First-principles data

Q: What does r2SCAN give for NaNbO3 in R3m (+0.8% biaxial strain in the (0001) plane)?
A: The atomic volume is 12.5 Å^3/atom.
In the lab, unstrained NaNbO3 (Pbcm) shows a volume of 11.92 Å³/atom (diffraction).

Q: What does LDA give for HfZrS4 in P-3m1 (+4.5% biaxial strain in the (0001) plane)?
A: The wavenumber of the lowest-lying optical phonon at the Brillouin zone centre (negative if imaginary) is 25.77 1/cm.

Q: What does LDA give for GaAlAsSb in P3m1?
A: The VRH shear modulus G is 35.67 GPa, the modulus of elasticity (Hill average) is 90.26 GPa, the C11 is 117.9 GPa, the C12 is 43.09 GPa and the C13 is 29.94 GPa.

Q: What does PBEsol give for Co2PtNi in C2/m (+3.6% biaxial strain in the (001) plane, other dimensions held)?
A: The DOS within ~0.2 eV of E_F is 1.198 states/eV per atom, the Fermi-surface average of v_F is 2.820 10⁵ m/s, the spin polarization near the Fermi level is -69.52 %, the largest on-site spin moment is 1.830 Bohr magnetons and the ⟨σ_∥⟩ (tension positive) is 16.13 GPa.

Q: What does PBEsol give for sellaite (MgF2)?
A: The cell parameter a is 4.625 Å, the c is 3.055 Å, the calculated density is 3.166 g/cm3 and the mean nearest-neighbour distance is 1.984 Å.
Experimentally, it has a = 4.621 Å (tetragonal) and a density of 3.13 g/cm³ (given as specific gravity).

Q: What does LDA give for Ta2Mo2S5Se3 in Pm (+3% shear strain between [100] and [010]) (remark: doubtful)?
A: The DOS within ~0.4 eV of E_F is 0.466 states/eV per atom.

Task: estimate the PW91 result for GaAl3O6 in Cm (+1.6% uniaxial strain along [001], other dimensions held).
Answer: direction-averaged hole mass m_h (harmonic mean) 3.528 m0, energy difference ΔE with respect to the unstrained lattice 2.726 meV/atom and axial stress under uniaxial loading (tensile positive) 5.335 GPa

Q: What does PBE give for NiO in Cmc2_1?
A: The DOS within ~0.4 eV of E_F is 1.026 states/eV per atom and the largest on-site spin moment is 1.030 Bohr magnetons.
Experiment gives NiO (rock salt, Fm-3m) an ordered moment of 2 μB (for Ni).

Q: What does HSE06@PBE give for CdS in P6_3mc?
A: The theoretical E_g is 1.94 eV.
When CdS (hexagonal (greenockite)) is measured, the band gap is 2.42 eV (direct).

Task: estimate the PBE result for Pb2ZrHfO6 in R3m.
Answer: electron band mass 0.36 m0

Q: What does PBE give for MgLaCr5 in Pnma?
A: The magnetic moment is 0.32 μ_B/atom.

Q: What does SevenNet-0 (machine-learned potential) give for IrSb3 in Im-3 (-2.4% uniaxial strain along [111]) (remark: without LO-TO splitting)?
A: The highest optical phonon frequency at Γ is 178 1/cm.

Q: What does PBE give for SrPbTi2O6 in Fm-3m (remark: doubtful)?
A: The direction-averaged hole mass m_h (harmonic mean) is 1.019 m0.

Q: What does TPSS give for Pb2ZrSnO6 in I4mm?
A: The electron band mass is 0.32 m0.

Q: What does r2SCAN give for GeZr3O8 in C222 (on the lattice of HfZr3O8)?
A: The theoretical E_g^dir is 3.902 eV.

Q: What does LDA give for NbMoS3Se in P3m1 (remark: doubtful)?
A: The DOS within ~0.4 eV of E_F is 0.373 states/eV per atom.

Task: estimate the rev-vdW-DF2 result for MoSnS2Se2 in P3m1 (on the lattice of ZrSnS2Se2).
Answer: magnetic moment 0.14 μ_B/atom

Task: estimate the HSE03 result for a sheet of Sn3SSe5.
Answer: theoretical E_g^dir 1.341 eV

Q: What does LDA give for In5GaP6 in Pm (-4.5% uniaxial strain along [010], other dimensions held) (remark: doubtful)?
A: The energy difference ΔE with respect to the unstrained lattice is 20.67 meV/atom.

Q: What does optB88-vdW give for WMo3STe7 in Pm?
A: The formation energy per atom is -0.19 eV per atom.

Q: What does PBEsol give for zinc blende SiGe (-0.75% biaxial strain in the (001) plane) (remark: without LO-TO splitting)?
A: The highest optical phonon frequency at Γ is 411 1/cm.
As measured, Si0.5Ge0.5 (diamond-type random alloy, Fd-3m) has a highest zone-centre phonon of 490 cm⁻¹ (film, 300 K, Raman scattering).

Q: What does PBE give for CuAl2 in Fm-3m (on the lattice of AuAl2)?
A: The bulk modulus B_0 is 45 GPa.
Experimentally, unstrained CuAl2 (I4/mcm) has a bulk modulus of 117 GPa (powder, equation of state fit).

Q: What does LDA give for rhombohedral perovskite KNbO3?
A: The atomic volume is 12.5 Å^3/atom.
Experiment gives KNbO3 (P4mm) a volume of 12.98 Å³/atom (diffraction).

Q: What does GW (G₀W₀@PBE) give for tetragonal BaTiO3?
A: The theoretical E_g^dir is 3.667 eV.
Experimentally, it has a smallest direct gap of 3.05 eV (tetragonal, single crystal, 298 K, from k^2 extrapolation, optical absorption edge).

Task: estimate the PBE result for ScSbTe3 in Cc.
Answer: direction-averaged hole mass m_h (harmonic mean) 0.469 m0

Task: estimate the PBE result for w-BN in P63mc (+1.5% uniaxial strain along [0001]).
Answer: electron band mass 0.42 m0

Q: What does PBEsol give for LaTaO4 in I-4m2 (+0.5% uniaxial strain along [110])?
A: The energy difference ΔE with respect to the unstrained lattice is 0.113 meV/atom and the axial stress under uniaxial loading (tensile positive) is 0.489 GPa.

Q: What does PET-OMat-S (machine-learned potential) give for CaCo4O8 in R-3m (+1% uniaxial strain along [0001])?
A: The atomic volume is 11.8 Å^3/atom.

Q: What does PBE give for W?
A: The bulk modulus B_0 is 305 GPa.
When it is measured, the bulk modulus is 310 GPa (soft).

Task: estimate the PBE result for Al2S3 in R-3c.
Answer: C33 178.4 GPa and C44 48.09 GPa

Task: estimate the MS2 result for AgIn in P4/mmm (+3% biaxial strain in the (110) plane).
Answer: DOS within ~0.2 eV of E_F 0.347 states/eV per atom and Fermi-surface average of v_F 11.78 10⁵ m/s

Q: What does r2SCAN+D3(BJ) give for CuCdGe2O6 in R3 (remark: doubtful: it includes the strain energy of another functional's geometry)?
A: The formation energy per atom is -1.49 eV per atom.